DFT results

ZnAlPSe [R3m]
functional: PET-OMAD-S (machine-learned potential)
cell volume per atom: 21 A^3/atom

GaCu3 [Pm-3m, cubic]
functional: DFT (LDA)
cell volume per atom: 12 A^3/atom

Ca2SSe [R-3m, rhombohedral], -1.5% strain applied along the [0001] axis
functional: PET-MAD-S 1.6 (machine-learned potential)
cell volume per atom: 25 A^3/atom

Hf3S4Se2 [Cm]
functional: r²SCAN+rVV10+SOC
cell volume per atom: 23 A^3/atom

MgTiSiO5 [Cc]
functional: MACE-MPA-0 (machine-learned potential)
cell volume per atom: 12 A^3/atom

MoO3 (molybdenum trioxide) [P63, hexagonal], (10-10) biaxial strain, ε = +1.2%
functional: DFT-r2SCAN
cell volume per atom: 12 A^3/atom
measured: unstrained MoO3 (Pnma): volume = 12.69 Å³/atom (diffraction)

LaCoSi [I41md, tetragonal]
functional: MS1
cell volume per atom: 20 A^3/atom

SnSi2P3 [P1, triclinic]
functional: r²SCAN+D3(BJ)
cell volume per atom: 22 A^3/atom

SiGeO4 [I-4m2, tetragonal]
functional: rSCAN
cell volume per atom: 9 A^3/atom

CaInP [P3m1]
functional: PET-OMAD-S (machine-learned potential)
cell volume per atom: 25 A^3/atom

SrAgAs [P63/mmc, hexagonal]
functional: PBE0
cell volume per atom: 25 A^3/atom
measured: volume = 24.55 Å³/atom (diffraction)

ScCo2ZnGe2 [P-3m1, trigonal]
functional: DFT (LDA)
cell volume per atom: 14 A^3/atom

Ag4SnSb [P4mm, tetragonal]
functional: DFT-PBEsol
cell volume per atom: 20 A^3/atom

V8NiPd2Pt [C2/m, monoclinic]
functional: DFT-HSE06
cell volume per atom: 13 A^3/atom

CS2 (carbon disulfide) [Cmce, orthorhombic]
functional: HSE06+D3
cell volume per atom: 30 A^3/atom

SrAl2S4 (strontium thioaluminate) [I422, tetragonal], (110) biaxial strain, ε = +1.6%
functional: PBEsol+D3(BJ)
cell volume per atom: 22 A^3/atom

Zn3AgCu2 [P4/mmm]
functional: PET-OMAD-S (machine-learned potential)
cell volume per atom: 13 A^3/atom

TiPt2S3Se3 [Cm, monoclinic]
functional: HSE06+D3(BJ)
cell volume per atom: 19 A^3/atom

silicon-III, (001) biaxial strain, ε = -2%
functional: PET-OMat-S (machine-learned potential)
cell volume per atom: 18 A^3/atom
measured: unstrained Si (Ia-3): volume = 18.26 Å³/atom (diffraction)

Cs2SrCdCl6 [Fm-3m, cubic], (110) biaxial strain, ε = -1.6%
functional: DFT-PBEsol
cell volume per atom: 31 A^3/atom

Cu3Rh [P63/mmc, hexagonal]
functional: MACE-MPA-0 (machine-learned potential)
cell volume per atom: 13 A^3/atom

CsTlO2 [R3m, rhombohedral]
functional: PET-OMAD-S (machine-learned potential)
cell volume per atom: 18 A^3/atom

CdCN2 (cadmium cyanamide) [R-3m, rhombohedral]
functional: DFT-HSE06
cell volume per atom: 13 A^3/atom
measured: volume = 13.10 Å³/atom (diffraction)

A15 Fe [Pm-3n], +2.4% biaxial strain in the (001) plane
functional: DFT-PBEsol
cell volume per atom: 11 A^3/atom
measured: unstrained Fe (Im-3m): volume = 11.64 Å³/atom (10 K, diffraction)

rutile tin dioxide, (110) biaxial strain, ε = +2.4%
functional: rigid-ion Morse (force field)
cell volume per atom: 12 A^3/atom
measured: unstrained SnO2 (P42/mnm): volume = 11.91 Å³/atom (diffraction)

TaNb7AlGaGe2 [P1, triclinic]
functional: vdW-DF2
cell volume per atom: 18 A^3/atom

KCd2InSe4 [I-42m, tetragonal]
functional: DFT-r2SCAN
cell volume per atom: 31 A^3/atom

Co2HfSi2 [I4/mmm, tetragonal], (100) biaxial strain, ε = -1.5%
functional: r²SCAN+SOC
cell volume per atom: 13 A^3/atom

MgSn [Pm-3m, cubic]
functional: DFT-r2SCAN
cell volume per atom: 24 A^3/atom

B20 PtAl [P213, cubic], +2.4% strain applied along the [111] axis
functional: DFT-r2SCAN
cell volume per atom: 15 A^3/atom

Ca2Li2HfSe5 [C2/m, monoclinic]
functional: DFT-r2SCAN
cell volume per atom: 23 A^3/atom

Ga2SSe2 [Cc]
functional: DFT-PBEsol
cell volume per atom: 24 A^3/atom